DFT (r2SCAN) gives tin(IV) oxide in I-42d an atomic volume of 22.4 A^3/atom. Experiment gives SnO2 (P42/mnm) a volume of 11.92 Å³/atom (diffraction).
DFT (r2SCAN) predicts that CdCu₂SiTe₂Se₂ in Fmm2 has an atomic volume of 25.1 A^3/atom.
rev-vdW-DF2 predicts that PtThTe2 in P3m1 has an atomic volume of 31.4 A^3/atom.
DFT (r2SCAN) gives NiPdGe2 in P21/m an atomic volume of 14.7 A^3/atom.
DFT (r2SCAN) gives PtMgLiGe in F-43m an atomic volume of 14.9 A^3/atom.
DFT (r2SCAN) gives RhFe₅Ti₆ in Cmmm an atomic volume of 13.4 A^3/atom.
DFT (r2SCAN) predicts that stannite Cu2CdSnS4 in I-42m has an atomic volume of 21.1 A^3/atom.
optB86b-vdW predicts that BaSbAs₂ in C2/m has an atomic volume of 29.4 A^3/atom.
DFT (r2SCAN) gives monazite-type calcium selenate an atomic volume of 13.1 A^3/atom.
revTPSS predicts that Rh₂BaGe₂ in I4/mmm has an atomic volume of 20.6 A^3/atom.
DFT (r2SCAN) predicts that Sc5Bi4Se in R-3m has an atomic volume of 25.7 A^3/atom.
r²SCAN+rVV10 gives rock-salt strontium monoselenide an atomic volume of 30.4 A^3/atom. Measurements on SrSe (Fm-3m) find a volume of 30.23 Å³/atom (diffraction).
r²SCAN+rVV10 predicts that zinc-blende BePo in F-43m has an atomic volume of 25.0 A^3/atom.
hybrid DFT (HSE06) gives Cd₂BaO₃ in Cmcm an atomic volume of 17.1 A^3/atom.
DFT (r2SCAN) predicts that CoNa₂O₃ in Cmc2₁ has an atomic volume of 13.9 A^3/atom.
r²SCAN+U predicts that chromium(III) vanadate in Cmmm has an atomic volume of 9.7 A^3/atom. When CrVO4 (Cmcm) is measured, the volume is 11.38 Å³/atom (diffraction).
optB86b-vdW gives antimony monoiodide in C2/m an atomic volume of 38.0 A^3/atom.
r²SCAN+rVV10 predicts that Rb₂Te₅ in C2/m has an atomic volume of 38.9 A^3/atom.
DFT (r2SCAN) predicts that TaGa₅La₃O₁₄ in P321 has an atomic volume of 13.4 A^3/atom.
DFT (r2SCAN) predicts that LiMgH3 in R3c has an atomic volume of 9.4 A^3/atom.
r²SCANh gives Cu₄Lu₄Rb₂S₉ in C2/m an atomic volume of 20.9 A^3/atom.
DFT (r2SCAN) predicts that Mg4Te3Se in P-4m2 has an atomic volume of 31.8 A^3/atom.
DFT (r2SCAN) gives PbK₂F₄ in Pbam an atomic volume of 19.2 A^3/atom.
hybrid DFT (HSE06) predicts that Al₄BaS₇ in Pmn2₁ has an atomic volume of 23.1 A^3/atom. In experiments on it, the volume is 22.61 Å³/atom (293 K, diffraction).
DFT (r2SCAN) gives In₂Pd in Fm-3m an atomic volume of 21.8 A^3/atom.
DFT (PBEsol) predicts that Cu₂PbTeS₂ in Cmc2₁ has an atomic volume of 22.9 A^3/atom.
DFT (r2SCAN) gives rock-salt SrS in Fm-3m an atomic volume of 27.6 A^3/atom. Measurements on it find a volume of 27.27 Å³/atom (diffraction).
DFT (r2SCAN) predicts that Mg₂AsF in P2₁/m has an atomic volume of 17.0 A^3/atom.
DFT (r2SCAN) gives Co₅MgY₁₂ in Immm an atomic volume of 25.3 A^3/atom.
r²SCAN+U gives Cr₂Ag₅F₁₂ in P-1 an atomic volume of 14.0 A^3/atom.
DFT (r2SCAN) predicts that MnAl2Si in P63/mmc has an atomic volume of 13.6 A^3/atom.
DFT (r2SCAN) gives Au₄Cu₃Pd in P4/mmm an atomic volume of 14.9 A^3/atom.